stannite CZGeSe, +3% uniaxial strain along [110]
functional: r²SCAN+rVV10
remark: doubtful: so small a gap may close between the k-points
calculated band gap: 0.03 eV
experiment: unstrained Cu2ZnGeSe4 (I-4): band gap 1.38 eV (powder, diffuse reflectance)

Cs3Rb2AuSbP (R3m, rhombohedral)
functional: r2SCAN
calculated band gap: 1.41 eV

Hf3TaSe8 (R-3m, rhombohedral)
functional: LDA
calculated band gap: 0.00 eV

La5Ag4Sn (P4/mmm)
functional: BLYP
calculated band gap: 0.00 eV

BaVMnP2 (I-4m2, tetragonal), -2.25% biaxial strain in the (001) plane
functional: PBEsol
calculated band gap: 0.00 eV

Co2Pt5Ni3 (C2/m, monoclinic), +1.6% biaxial strain in the (001) plane
functional: optB88-vdW
calculated band gap: 0.00 eV

La4AgS7 (C2/m), +1.2% biaxial strain in the (010) plane
functional: PBEsol
remark: doubtful: a missing or small moment may come from starting with too little spin, or none
calculated band gap: 0.00 eV

Zr3Rh2PdAlIn2 (Amm2, orthorhombic), -2% biaxial strain in the (001) plane
functional: HSE06
calculated band gap: 0.00 eV

Pt2Al (P63/mmc)
functional: HSE06
calculated band gap: 0.00 eV

Mg5HgSSe5 (R3)
functional: HSE06
calculated band gap: 2.79 eV

CsCl-type CoSi (Pm-3m), -1.5% biaxial strain in the (001) plane
functional: WC
calculated band gap: 0.00 eV

C13H10N4S5 (C2, monoclinic), at 2 GPa
functional: MS1
calculated band gap: 0.53 eV

InGa3As3Sb (P3m1)
functional: HSE06
calculated band gap: 0.18 eV

niobium diphosphide (C2/m, monoclinic), -3% biaxial strain in the (010) plane
functional: HSE06
calculated band gap: 0.00 eV

GaScO3 (R3m, rhombohedral)
functional: GW (G₀W₀@PBE)
calculated band gap: 3.41 eV

KMnF3 (I4/mcm), +1.5% uniaxial strain along [001]
functional: HSE06
remark: not the ground state
calculated band gap: 3.85 eV

Sr2CuZn2Sb3 (P63/mmc), at 0.5 GPa
functional: vdW-DF2
calculated band gap: 0.00 eV

Ca2Zr3O8 (C2/m, monoclinic)
functional: PBEsol
calculated band gap: 3.74 eV

Y2LuHf3Ir6 (Immm, orthorhombic)
functional: HSE06
calculated band gap: 0.00 eV

K2ScInO4 (P-6m2, hexagonal), +1% biaxial strain in the (0001) plane
functional: HSE06
calculated band gap: 3.89 eV

CAl4Br6O (R3m, rhombohedral), on the lattice of CAl4Cl6O
functional: HSEsol
calculated band gap: 2.80 eV

MgCd3Se2Te2 (P3m1, trigonal)
functional: HSE06
calculated band gap: 1.35 eV

carbon diselenide (P42/mnm, tetragonal)
functional: DD-r²SCANH
calculated band gap: 4.61 eV

NaAgI6 (P-1), +1.5% biaxial strain in the (001) plane
functional: MS-PBEl
calculated band gap: 0.65 eV

Se3Te2 (Cc, monoclinic), +3.6% biaxial strain in the (001) plane
functional: PBEsol+D3
calculated band gap: 0.75 eV
experiment: Te0.4Se0.6 (alloy, P3121): band gap 1.25 eV (film, transmittance and reflectance)

La7YO12 (Pm, monoclinic)
functional: PBE0-1/3
calculated band gap: 5.21 eV

Au2Ni3B2 (C2/m, monoclinic)
functional: TASK
calculated band gap: 0.00 eV

La2AsN (Fd-3m)
functional: WC
calculated band gap: 0.00 eV

LiIrPb2O6 (R3)
functional: HSE06
calculated band gap: 0.00 eV

SnPtS4 (P2/c)
functional: LAK
calculated band gap: 1.40 eV

Sr2Au2PAs (P-6m2, hexagonal), +2.4% uniaxial strain along [11-20]
functional: PBEsol
calculated band gap: 0.00 eV

C2H6Hg (P21/c), at 1 GPa
functional: MS0
calculated band gap: 4.62 eV